First-principles data

MnP-type iridium monosilicide | r2SCAN | volume: 14.2 A^3/atom [experimental value: volume = 13.99 Å³/atom (diffraction)]
CaSi2 (P4132) | r2SCAN (remark: without LO-TO splitting) | highest-frequency Γ mode without LO–TO splitting: 457 cm-1 [experimental value: CaSi2 (layered Zintl phase, R-3m): highest zone-centre phonon = 415 cm⁻¹ (powder, Raman spectroscopy)]
Ga2NP (P3m1), -3% biaxial strain in the (0001) plane | PBE+D4 | volume: 14.8 A^3/atom
VCrMo4N6 (#156) | PET-OMat-S (machine-learned potential) | C44: 264.9 GPa | Poisson's ratio (Voigt–Reuss–Hill average): 0.229 | speed of sound (longitudinal, polycrystalline): 8.476 km s⁻¹ | polycrystalline transverse sound velocity: 5.027 km s⁻¹ | elastic Debye temperature θD: 780.7 K
Na2LiF3 (P-3m1), +2% biaxial strain in the (0001) plane | PBE | theoretical VBM–CBM gap: 6.39 eV
NiBi2SnO6 (#146) | SevenNet-0 (machine-learned potential) | bulk modulus B0: 85 GPa
sodium niobate (#160), strained +2.25% in shear between [1-100] and [11-20] | PBEsol | theoretical VBM–CBM gap: 2.10 eV [experimental value: unstrained NaNbO3 (Pbcm): band gap = 3.4 eV (photoconductivity)]
spinel cadmium indate (#227) | r2SCAN | volume: 14.0 A^3/atom [experimental value: volume = 13.75 Å³/atom (diffraction)]
aluminum antimonate (#152), P = 3 GPa | PBE | relative volume change: -11.14 %
MgZnAsF (#156), P = 4 GPa | PBEsol | lattice constant a: 4.414 angstrom | unit cell dimension c: 4.462 angstrom | density: 4.050 g cm⁻³ | average nearest-neighbor distance ⟨dNN⟩: 2.156 angstrom | shortest bond length from F to its first coordination sphere: 2.084 angstrom | distance from fluorine to the furthest atom in its first coordination sphere: 2.084 angstrom
R8 silicon | WC (remark: doubtful) | arithmetic mean of the Voigt and Reuss shear moduli: 62.27 GPa | VRH-averaged elastic modulus E: 150.7 GPa | Poisson's ratio (Voigt–Reuss–Hill average): 0.210 | empirical Vickers hardness estimate: 9.403 GPa | speed of sound (longitudinal, polycrystalline): 8.059 km s⁻¹ | polycrystalline transverse sound velocity: 4.882 km s⁻¹ [experimental value: Si (Fd-3m): shear modulus = 68.9 GPa, Young's modulus = 160 GPa (298 K), Poisson's ratio = 0.223, microindentation hardness = 11.27 GPa, transverse speed of sound = 5.34 km/s; Si (cubic, Fd-3m): longitudinal speed of sound = 9 km/s]
γ-silicon nitride (#227) | PBE (remark: doubtful: it includes the strain energy of another functional's geometry) | ΔHf: -0.98 eV per atom [experimental value: formation enthalpy = -776 kJ/mol, or -1.149 eV/atom (powder, oxide melt drop solution calorimetry)]
YCo4Ge6 (#121) | PBE | volume: 15.5 A^3/atom
Si5GeN8 (Pm), +1.5% biaxial strain in the (001) plane | PBE | volume: 11.2 A^3/atom
KNi2Se2 (#139) | r2SCAN | volume: 19.9 A^3/atom [experimental value: volume = 20.49 Å³/atom (300 K, diffraction)]
ThSbTe (#129) | r2SCAN+SOC | volume: 30.3 A^3/atom
MgZn2S3 (#31) | PBEsol | volume: 20.3 A^3/atom
MgZrTa2O8 (#3) | MACE-MPA-0 (machine-learned potential) | bulk modulus B0: 155 GPa
Hf3TiN4 (#44) | r2SCAN | density: 11.99 g cm⁻³ | average nearest-neighbor distance ⟨dNN⟩: 2.215 angstrom | lattice constant a: 3.093 angstrom | lattice parameter b: 10.70 angstrom | unit cell dimension c: 5.350 angstrom | mean Ti-site bond distance (CN = 6): 2.211 angstrom
nickel oxide, 2D sheet, biaxial in-plane strain ε = +0.75% | PBEsol | total magnetic moment per atom: 0.54 μB/atom
Hf2ZrNbO8 (#115) | LDA (remark: doubtful: the average over energy may be far from the value at the Fermi level itself, and can even change the other way) | DOS within ~0.4 eV of EF: 0.259 states/eV per atom
SrCa2F6 (#139), biaxially strained by +1% in the (001) plane | r2SCAN+D3(BJ) (remark: without LO-TO splitting) | highest-frequency Γ mode without LO–TO splitting: 410 cm-1
GeScSb3S7 (#156) | LDA | volume: 21.6 A^3/atom
CaFeOS (#36), P = 4 GPa | PBE | distance from sulfur to the furthest atom in its first coordination sphere: 2.296 angstrom | relative volume change: -5.231 %
CsCrP2Se7 (C2), +1% uniaxial strain along [100] | MACE-MPA-0 (machine-learned potential) | strain energy Es: 0.347 meV per atom | uniaxial stress (tension positive): 0.355 GPa
SnSi5C6 (P3m1), +0.75% biaxial strain in the (0001) plane | GFN1-xTB (tight binding) | theoretical lowest direct band-gap energy E_dir: 2.569 eV
titanium nitride, +1.5% axial strain along [111] at fixed cross-section | PBEsol | DOS within ~0.2 eV of EF: 0.409 states/eV per atom | mean magnitude of the group velocity on the Fermi surface: 7.235 10⁵ m/s | strain energy Es: 3.402 meV per atom | uniaxial stress (tension positive): 7.547 GPa
orthorhombic niobium oxyphosphate (#62), uniaxial strain ∥ [100]: -2% | PET-OMat-S+D3(BJ) (machine-learned potential) | strain energy Es: 3.181 meV per atom | uniaxial stress (tension positive): -3.333 GPa
La4Mn3RuSi4 (#25) | PBEsol | ΔHf: -0.58 eV per atom
AuSbSSe (#160) | LAK | theoretical VBM–CBM gap: 0.52 eV
SnGeSi4 (#156), uniaxial strain ∥ [1-100]: +1.5% | PBE | volume: 23.5 A^3/atom
Ta2S5 (#25) | PBEsol | ΔHf: -0.64 eV per atom